| crystal | space group | system | theory | remark | result | measured |
|---|---|---|---|---|---|---|
| MoGa | Pnma | - | r2SCAN | - | atomic volume 15 A^3/atom | - |
| ZrTaSTe₃ | P3m1 | -1.5% isotropic strain within the (0001) plane | HSE06+D3(BJ) | - | computed energy band gap 0.0 eV | - |
| Sc₃Hf₂N₄ | R3̄m | ε = +1% along [0001], all other strain components zero | PBEsol | - | mean density of states in a window of roughly ±0.2 eV centred on E_F 0.321 states/eV per atom; strain energy E_s 1.248 meV per atom; uniaxial stress (tension positive) 3.005 GPa | - |
| BaSrMnO₄ | I4mm | - | HISS | - | computed energy band gap 2.7 eV | - |
| Li₈Zn | I4/mmm | - | PBEsol | - | atomic volume 18 A^3/atom | - |
| Al₆N₅As | R3 | -1% isotropic strain within the (0001) plane | SevenNet-l3i5 (machine-learned potential) | - | atomic volume 12 A^3/atom | - |
| C₇H₄Cl₂O | P2₁ | +1.5% isotropic strain within the (001) plane | HSE06+D3 | - | atomic volume 13 A^3/atom | unstrained C7H4Cl2O (P21): volume = 12.56 Å³/atom (120 K, diffraction) |
| TiNi₄Cd₃ | I4/mmm | - | PBEsol | - | atomic volume 14 A^3/atom | - |
| Au₂C₂N₂TeSe | P3m1 | - | MACE-MPA-0 (machine-learned potential) | without LO-TO splitting | highest-frequency Γ mode without LO–TO splitting 2227 cm-1 | - |
| PtAu₃Cu₂Al₁₀ | Amm2 | - | EAM (force field) | doubtful: it relaxed to a cell whose proportions differ from the given one's by over 8% | isotropic shear modulus μ (Hill approximation) 34.55 GPa; modulus of elasticity (Hill average) 93.17 GPa; isotropic Poisson ratio (VRH) 0.348; polycrystalline longitudinal sound velocity 4.397 km s⁻¹; speed of sound (shear waves, polycrystal) 2.121 km s⁻¹; Debye temperature Θ_D from the average sound velocity 281.8 K | - |
| Ba3Hg4Ge2 | C2/m | - | WC | - | mean density of states in a window of roughly ±0.2 eV centred on E_F 0.458 states/eV per atom | - |
| Mg₃STe₂ | P3m1 | - | PET-OMAD-S (machine-learned potential) | - | single-crystal elastic constant C44 10.12 GPa; isotropic Poisson ratio (VRH) 0.365; polycrystalline longitudinal sound velocity 4.003 km s⁻¹; speed of sound (shear waves, polycrystal) 1.847 km s⁻¹; Debye temperature Θ_D from the average sound velocity 200.7 K | - |
| In₂GaPBi₂ | I4̄m2 | - | PET-OMAD-S (machine-learned potential) | - | atomic volume 31 A^3/atom | - |
| CsAlSe₂ | C2/c | - | r2SCAN | - | atomic volume 35 A^3/atom | - |
| FeCo5 | Cmmm | - | HISS | - | atomic volume 12 A^3/atom | - |
| quadruple perovskite Cs₄CdBi₂Cl₁₂ | - | - | HSE06 | - | electron effective mass 0.60 mₑ | - |
| InSc₂Ni | P4/mmm | - | AM05 | - | mean density of states in a window of roughly ±0.2 eV centred on E_F 0.619 states/eV per atom; mean carrier speed at the Fermi energy 4.314 10⁵ m/s | - |
| Sc₃AlO | Pm3̄m | -1.5% isotropic strain within the (111) plane | r2SCAN | - | atomic volume 16 A^3/atom | - |
| Pu₂Pd₂In | P4/mbm | - | PBEsol+D3(BJ) | not the ground state | formation enthalpy -0.4 eV/atom | - |
| LaPtGe₂Si | I4mm | - | HSE06 | without LO-TO splitting | highest-frequency Γ mode without LO–TO splitting 363 cm-1 | - |
| Fe₄CoNi₃ | P4mm | +3% biaxial strain parallel to (100), zero out-of-plane strain | MEAM (force field) | - | strain energy E_s 24.77 meV per atom; average in-plane stress (tensile positive) 10.67 GPa | - |
| Fe₂Pt | P3̄m1 | - | HSE06 | - | atomic volume 14 A^3/atom | - |
| Ge2S3H2 | R-3 | at 1.5 GPa | r2SCAN+D3(BJ) | - | computed energy band gap 2.4 eV | - |
| La₂NiPdZn | Imm2 | - | r2SCAN+rVV10 | - | mean density of states in a window of roughly ±0.2 eV centred on E_F 0.746 states/eV per atom | - |